DFT results

1. SrMgPdSnGe (C222₁, No. 20): r²SCAN+rVV10 heat of formation -0.63 eV/atom
2. Cu₂CdTiS₂Se₂ (Fmm2, No. 42): r²SCAN (remark: doubtful) hole effective mass mh* harmonically averaged over directions 0.973 m0
3. beta-TeO₃, uniaxial ε_[0001] = +3%, ε⊥ = 0: r²SCAN (remark: without LO-TO splitting) highest phonon wavenumber at q = 0 (without LO–TO splitting) 816 cm⁻¹
4. Zn₇S₃Te₄ (Imm2, No. 44): HSE heat of formation -0.72 eV/atom
5. Na2LaBiS4 (P2/m): r²SCAN (remark: doubtful) electron band mass 0.41 m0
6. BiSbSTe₂ (Cm, No. 8), +1% strain applied along the [010] axis: rVV10 (remark: without LO-TO splitting) highest phonon wavenumber at q = 0 (without LO–TO splitting) 199 cm⁻¹
7. Mg₅Y (Cmmm, No. 65), shear strain of +3.6% between the [001] and [100] directions: HSE12s (remark: without LO-TO splitting) highest phonon wavenumber at q = 0 (without LO–TO splitting) 238 cm⁻¹
8. InGa₄AlP₆ (P3m1, No. 156): r²SCAN frequency of the lowest Γ-point optical mode (negative values denote imaginary frequencies) 44.64 cm⁻¹, lattice thermal conductivity (κxx + κyy + κzz)/3 at room temperature 42.01 W/m·K, in-plane (⊥ c) lattice thermal conductivity at room temperature 50.08 W/m·K, average κL at room temperature (isotopically pure) 43.23 W/m·K
9. SrCaGe (F-43m): GGA-PBEsol volume 33.1 Å^3/atom [experiment: SrCaGe (Pnma): volume = 30.77 Å³/atom (diffraction)]
10. Zn₂HgSe₂Te (Cm, No. 8), shear strain of +1.5% between the [100] and [010] directions: HSE calculated smallest valence-to-conduction band gap at the same k-point 0.289 eV, total energy per atom referenced to zero strain 0.702 meV per atom, tangential stress 0.492 GPa
11. Sn₂F₃Br (Cmcm, No. 63), keeping the Sn₂F₃I lattice: DD-PBE0 calculated smallest valence-to-conduction band gap at the same k-point 4.657 eV
12. MgSc₃Ru₂ (P4/mmm, No. 123): AM05 volume 18.5 Å^3/atom
13. CdZn₃Se₃Te (Pmm2, No. 25), uniaxial ε_[010] = +2.4%, ε⊥ = 0: GGA-PBEsol frequency of the lowest Γ-point optical mode (negative values denote imaginary frequencies) 45.77 cm⁻¹
14. HfTi₂Cu₃ (P3̄m1, No. 164): LDA DOS near EF (about ±0.2 eV) 1.389 states/eV per atom, degree of spin polarisation around EF 3.07 %, max. atomic spin moment ms 0.460 μ_B
15. CrB-type ScSi, -3% strain applied along the [010] axis: HSE volume 17.6 Å^3/atom
16. Ga₂O₃ (R3̄, No. 148): GGA-PBEsol (remark: without LO-TO splitting) highest phonon wavenumber at q = 0 (without LO–TO splitting) 662 cm⁻¹ [experiment: Ga2O3 (beta, monoclinic, C2/m): highest zone-centre phonon = 767.3 cm⁻¹ (293 K, polarized micro-Raman)]
17. BaAg₂TiF₈ (P2/m, No. 10), -1.5% (100) biaxial strain: GGA-PBEsol volume 15.4 Å^3/atom
18. SrBeSbH (P3m1), -1.5% uniaxial strain along [0001]: GGA-PBEsol frequency of the lowest Γ-point optical mode (negative values denote imaginary frequencies) 128.9 cm⁻¹
19. PtPbPO₆ (P312, No. 149): GGA-PBEsol (remark: without LO-TO splitting) highest phonon wavenumber at q = 0 (without LO–TO splitting) 711 cm⁻¹
20. HgAu₂ZnGa (P3m1, No. 156): PBEsol+D3(BJ) DOS near EF (about ±0.2 eV) 0.275 states/eV per atom
21. TiZn₂ (P6̄2m, No. 189): HSE volume 15.1 Å^3/atom [experiment: TiZn2 (P63/mmc): volume = 15.19 Å³/atom (diffraction)]
22. KRb3H4Po4 (Imm2): HSE volume 34.3 Å^3/atom
23. Ti₄Zn (I4/mmm, No. 139), -2.4% (100) biaxial strain: r²SCAN+D3(BJ)-ATM DOS near EF (about ±0.2 eV) 1.194 states/eV per atom, total energy per atom referenced to zero strain 11.98 meV per atom, mean in-plane stress σ∥ (positive = tensile) -4.675 GPa
24. CsRb₂K₃TeS₂Se₃ (P1, No. 1): GGA-PBEsol longitudinal acoustic velocity (polycrystalline average) 2.783 km/s, isotropic aggregate VS 1.465 km/s, elastic-constant Debye temperature TD 147.0 K